(201)-oriented tetragonal BaTaO2N surface (P4/mmm), atoms: as cut
functional: r2SCAN+rVV10
ionization potential (semilocal DFT): 3.92 eV
electron affinity at the semilocal level: 3.22 eV

(010)-oriented monoclinic PbZrO4 surface (P2/c)
functional: r2SCAN+rVV10
ionization potential (semilocal DFT): 7.30 eV
electron affinity at the semilocal level: 4.99 eV

(111)-oriented cubic La3YO6 surface (Ia-3)
functional: r2SCAN+rVV10
ionization potential (semilocal DFT): 5.27 eV
electron affinity at the semilocal level: 1.90 eV

Cd3BeTe4 (I-42m), (110) surface
functional: r2SCAN+rVV10
ionization potential (semilocal DFT): 5.51 eV
electron affinity at the semilocal level: 3.86 eV

(110)-oriented monoclinic Pb4(CO3)Cl6·H2O surface (P21/m)
functional: r2SCAN+rVV10
ionization potential (semilocal DFT): 7.32 eV
electron affinity at the semilocal level: 3.38 eV

(010)-oriented orthorhombic CdAlSbSe surface (Pca21)
functional: r2SCAN+rVV10
ionization potential (semilocal DFT): 5.16 eV
electron affinity at the semilocal level: 3.70 eV

NaGe2N3 (Cmc21), (110) surface, atoms: as cut
functional: r2SCAN+rVV10
ionization potential (semilocal DFT): 5.53 eV
electron affinity at the semilocal level: 2.23 eV

KAgBi2O4 (C2), (10-1) surface
functional: r2SCAN+rVV10
remark: a learned potential puts a cut that couldn't be used 0.06 J/m² lower
ionization potential (semilocal DFT): 5.41 eV
electron affinity at the semilocal level: 3.97 eV

(101)-oriented monoclinic BaSn2Br6 surface (P21/c)
functional: r2SCAN+rVV10
ionization potential (semilocal DFT): 6.43 eV
electron affinity at the semilocal level: 3.13 eV

Ag2CdSiS4 (Pc), (010) surface, atoms: as cut
functional: r2SCAN+rVV10
ionization potential (semilocal DFT): 5.32 eV
electron affinity at the semilocal level: 3.46 eV

(100)-oriented cubic pyrochlore Sc2Ge2O7 surface
functional: r2SCAN+rVV10
ionization potential (semilocal DFT): 6.78 eV
electron affinity at the semilocal level: 2.51 eV

(100)-oriented monoclinic Pb2CdTeO6 surface (P21/c)
functional: r2SCAN
remark: about 0.5 eV less on a face of like energy
ionization potential (semilocal DFT): 5.98 eV
electron affinity at the semilocal level: 3.47 eV

(110)-oriented tetragonal Sr2CaTi3O9 surface (P4/mmm), atoms: as cut, against: GaAs
functional: r2SCAN+rVV10
ionization potential (semilocal DFT): 8.11 eV
electron affinity at the semilocal level: 5.83 eV

(100)-oriented orthorhombic Cd3BeS4 surface (Pmn21)
functional: r2SCAN+rVV10
ionization potential (semilocal DFT): 6.31 eV
electron affinity at the semilocal level: 4.14 eV

zinc-blende BePo (F-43m), (110) surface, atoms: as cut
functional: r2SCAN+rVV10
ionization potential (semilocal DFT): 4.72 eV
electron affinity at the semilocal level: 2.83 eV

ZnTe (F-43m), (110) surface
functional: r2SCAN
ionization potential (semilocal DFT): 5.37 eV
electron affinity at the semilocal level: 3.58 eV
expt.: ionisation energy 5.76 eV ((110) face); ZnTe (zincblende, F-43m): electron affinity 3.53 eV

(001)-oriented K2NiF4-type Ba2SnO4 surface
functional: r2SCAN
ionization potential (semilocal DFT): 4.02 eV
electron affinity at the semilocal level: 0.57 eV

wurtzite GaN (P63mc), (11-20) surface
functional: r2SCAN+rVV10
ionization potential (semilocal DFT): 6.06 eV
electron affinity at the semilocal level: 3.71 eV
expt.: GaN (P63mc): ionisation energy 7.5 eV (p-type; sum of electron affinity and band gap), electron affinity 4.11 eV

chalcopyrite CuGaTe2 (I-42d), (110) surface, against: water
functional: r2SCAN+rVV10
ionization potential (semilocal DFT): 4.77 eV
electron affinity at the semilocal level: 3.98 eV

(110)-oriented orthorhombic AgMg2GaSe4 surface (Pmn21)
functional: r2SCAN
remark: about 0.3 eV less on a face of like energy
ionization potential (semilocal DFT): 6.10 eV
electron affinity at the semilocal level: 4.03 eV

(10-2)-oriented delta′-SrSiO3 surface
functional: r2SCAN
ionization potential (semilocal DFT): 5.63 eV
electron affinity at the semilocal level: 0.15 eV

(100)-oriented tetragonal Zn2SnS4 surface (I-4)
functional: r2SCAN+rVV10
remark: about 0.9 eV less on a face of like energy
ionization potential (semilocal DFT): 7.41 eV
electron affinity at the semilocal level: 5.47 eV

Cd5OS4 (I-4), (312) surface
functional: r2SCAN+rVV10
ionization potential (semilocal DFT): 6.24 eV
electron affinity at the semilocal level: 5.12 eV

(010)-oriented monoclinic Dy3BiO3 surface (C2/m), atoms: as cut
functional: r2SCAN
remark: 4f levels left out
ionization potential (semilocal DFT): 3.25 eV
electron affinity at the semilocal level: 2.80 eV

(102)-oriented tetragonal Cu2BeSiTe4 surface (I-4)
functional: r2SCAN+rVV10
ionization potential (semilocal DFT): 4.94 eV
electron affinity at the semilocal level: 4.13 eV

(100)-oriented tetragonal Ba3Er2O5Cl2 surface (I4/mmm), atoms: as cut
functional: r2SCAN
remark: 4f levels left out
ionization potential (semilocal DFT): 4.42 eV
electron affinity at the semilocal level: 0.19 eV

BiInSe3 (R3m), (0001) surface
functional: r2SCAN
remark: from the mean of two unlike faces
ionization potential (semilocal DFT): 5.99 eV
electron affinity at the semilocal level: 4.84 eV

(01-18)-oriented rhombohedral ordered Sr0.25Ca0.75O surface (R-3m)
functional: r2SCAN
ionization potential (semilocal DFT): 4.20 eV
electron affinity at the semilocal level: 0.22 eV

zircon-type LuVO4 (I41/amd), (100) surface, against: water
functional: r2SCAN
ionization potential (semilocal DFT): 8.09 eV
electron affinity at the semilocal level: 4.76 eV

(110)-oriented zincblende MgTe surface
functional: r2SCAN+rVV10
ionization potential (semilocal DFT): 6.12 eV
electron affinity at the semilocal level: 3.03 eV

(110)-oriented tetragonal Cu2BeSiS4 surface (I-4)
functional: r2SCAN+rVV10
remark: a learned potential puts a cut that couldn't be used 0.14 J/m² lower
ionization potential (semilocal DFT): 5.47 eV
electron affinity at the semilocal level: 3.36 eV

CdAlSbS (Pca21), (010) surface
functional: r2SCAN+rVV10
ionization potential (semilocal DFT): 5.14 eV
electron affinity at the semilocal level: 3.56 eV